[PBE] RbGaCuAs2 (space group P-4m2), at 8 GPa (remark: doubtful): density of states within about 0.2 eV of the Fermi level = 0.200 states/eV per atom
[PBE] 2H-SiGe: lowest optical phonon at the zone centre (negative if imaginary) = 70.89 cm⁻¹
[PBEsol] HfC (space group R3m, No. 160), (11-20) biaxial strain, ε∥ = +2.4%, ε⊥ = 0: mean distance to the nearest neighbour = 2.179 Å, shortest distance from C to its first shell of neighbours = 2.150 Å, longest distance from C to its first shell of neighbours = 2.222 Å
[PBE] MgMn2Te3 (space group P-3m1, No. 164) (remark: doubtful: the gap is so narrow that the bands may be crossed or inverted): calculated smallest direct gap = 0.507 eV
[PBEsol] SnSi2GeO8 (space group P2, No. 3): lattice constant a = 4.333 Å, lattice constant b = 5.280 Å, lattice constant c = 4.781 Å, density = 5.704 g/cm³, mean distance to the nearest neighbour = 1.797 Å, β of the conventional cell = 91.57 °
[r2SCAN] Zn2InAlO5 (space group P6_3/mmc, No. 194), (0001) biaxial strain, ε∥ = +2%, ε⊥ = 0: calculated band gap = 2.0 eV
[PET-OMat-S+D3(BJ) (machine-learned potential)] CsHgBr3 (space group P6_3mc, No. 186): volume = 35 Å³ per atom [measured: CsHgBr3 (P32): volume = 37.04 Å³/atom (296 K, diffraction)]
[PBE] GaAl4 (space group I4/mmm, No. 139): density = 3.510 g/cm³, mean distance to the nearest neighbour = 2.854 Å, lattice constant a = 2.898 Å, lattice constant c = 20.01 Å, mean distance from the Ga site to its 12 nearest neighbours = 2.896 Å
[PBE0@PBE] Cd3S2Se (space group P3m1, No. 156): calculated smallest direct gap = 2.222 eV
[PBE] Mg2STe (space group P3m1, No. 156), under biaxial strain of +1% in the (11-20) plane: energy relative to the unstrained cell = 1.137 meV/atom, mean in-plane stress, positive in tension = 0.609 GPa
[PBEsol] ThCN (space group C2/m, No. 12): lowest optical phonon at the zone centre (negative if imaginary) = 93.72 cm⁻¹, mean electronic relative permittivity = 7.543, long-wavelength refractive index (mean over directions) = 2.746
[PBE] TiMoCN (space group R3m, No. 160): density of states within about 0.2 eV of the Fermi level = 0.399 states/eV per atom, mean Fermi velocity = 5.133 10⁵ m/s
[LDA] ScGe2GaTe5 (space group P3m1, No. 156): formation energy = -0.4 eV per atom
[PBEsol] MnFePtPd (space group Pmmm): density of states within about 0.4 eV of the Fermi level = 0.822 states/eV per atom, largest spin moment on one atom = 3.414 μB
[r2SCAN] Sn3GeSe4 (space group Imma, No. 74): formation energy = -0.3 eV per atom
[GFN1-xTB (tight binding)] SnGeSi4N8 (space group Pm, No. 6), (001) biaxial strain, ε∥ = +1%, ε⊥ = 0: energy relative to the unstrained cell = 2.506 meV/atom, mean in-plane stress, positive in tension = 3.369 GPa
[PBE] SbAlSeTe2, nanosheet: calculated smallest direct gap = 1.162 eV
[rev-vdW-DF2] Ni11Ge2Se4 (space group P4mm, No. 99), under biaxial strain of +1.2% in the (001) plane: strain normal to the (001) plane = -1.197 %
[r2SCAN] TiSn3Te8 (space group R-3m): calculated band gap = 0.0 eV
[PBEsol] HfZrO4 (space group Cmmm), +1% biaxial strain in the (001) plane: hole mass (harmonic mean over directions) = 2.117 m_e
[r2SCAN] HfSnSe4 (space group Cm): mean distance from the Se site to its first shell of neighbours = 2.716 Å
[r2SCAN] Ta2NbSi6 (space group C222, No. 21) (remark: doubtful: the average over energy may be far from the value at the Fermi level itself, and can even change the other way): density of states within about 0.2 eV of the Fermi level = 0.346 states/eV per atom
[LDA (VWN)] delafossite LuAgO2 (space group R-3m), +1.5% uniaxial strain along [11-20]: calculated band gap = 2.1 eV
[r2SCAN] Al2Cu (space group P4/mmm, No. 123): volume = 16 Å³ per atom [measured: Al2Cu (I4/mcm): volume = 14.96 Å³/atom (diffraction)]